magnesium zinc sulfide (MgZn4S5) (space group I-4, no. 82)
functional: PBEsol+D3
remark: doubtful: it includes the strain energy of another functional's geometry
formation energy: -0.93 eV/atom

tungsten molybdenum oxide (WMoO4) (space group Cm, no. 8)
functional: PBE
remark: doubtful: it includes the strain energy of another functional's geometry
formation energy: -1.91 eV/atom

silver antimonide (Ag3Sb) (space group Pmmn, no. 59)
functional: PBE
formation energy: 0.03 eV/atom
measured: formation enthalpy 0.841 kJ/mol (extrapolated from 350–500 K, at 298 K, by a solid-state galvanic cell)

PbSnSTe (space group R3m, no. 160)
functional: MACE-MPA-0 (machine-learned potential)
formation energy: -0.41 eV/atom

indium gallium aluminum phosphide (In2Ga3AlP6) (space group Cm, no. 8)
functional: RPBE
remark: doubtful: it includes the strain energy of another functional's geometry
formation energy: -0.38 eV/atom

RuCuAl2 (space group P4/mmm)
functional: PBE
remark: doubtful: it includes the strain energy of another functional's geometry
formation energy: -0.49 eV/atom

hafnium tantalum silicide (HfTaSi4) (space group Pmma, no. 51)
functional: PET-OMat-S (machine-learned potential)
formation energy: -0.42 eV/atom

ZrSSe (space group Cm, no. 8)
functional: rVV10
formation energy: -1.51 eV/atom

Hf6CN5 (space group C2/m, no. 12)
functional: SCAN
remark: doubtful: it includes the strain energy of another functional's geometry
formation energy: -1.86 eV/atom

AlIn7P6As2 (space group C2, no. 5)
functional: PBE+rVV10L
remark: doubtful: it includes the strain energy of another functional's geometry
formation energy: -0.24 eV/atom

gallium aluminum nitride (GaAl2N3) (space group Cmc21, no. 36)
functional: rSCAN
remark: doubtful: it includes the strain energy of another functional's geometry
formation energy: -1.37 eV/atom

K3SbS4 (space group I-43m, no. 217)
functional: PBE+D4
formation energy: -0.94 eV/atom

ZrTi3S6O2 (space group Amm2, no. 38)
functional: PBEsol
formation energy: -1.68 eV/atom

Mg6AsP2Br3 (space group R32, no. 155)
functional: PET-OMAD-S (machine-learned potential)
formation energy: -0.77 eV/atom

MoFe2B4 (space group Immm)
functional: SevenNet-l3i5 (machine-learned potential)
formation energy: -0.42 eV/atom

RuTeSe (space group Pmn21)
functional: r²SCAN+rVV10
formation energy: -0.45 eV/atom